First-principles data

DD-r2SCANH with spin-orbit coupling run on TlZnMoO4(OH) in P31 finished: theoretical electronic band gap = 5.2 eV
r2SCAN, of the electrons alone, at long wavelengths run on Li2WO4 in I-4 finished: index of refraction (n) = 1.643, birefringence Δn = 0.065; vs observed: Li2WO4 (R-3): refractive index 1.658 (powder, at 589 nm, in the basal plane, grain immersion)
r2SCAN+rVV10 run on Ba4Sb3Te5F7 in P3m1 finished: calculated density = 5.67 g/cm^3, E_hull (compound itself excluded from the hull) = 32 meV per atom, cohesive energy (E_coh) = 4.36 eV atom⁻¹
r2SCAN+rVV10 run on Si2HI in P3m1 finished: calculated density = 3.28 g/cm^3, E_hull (compound itself excluded from the hull) = 95 meV per atom, cohesive energy (E_coh) = 3.40 eV atom⁻¹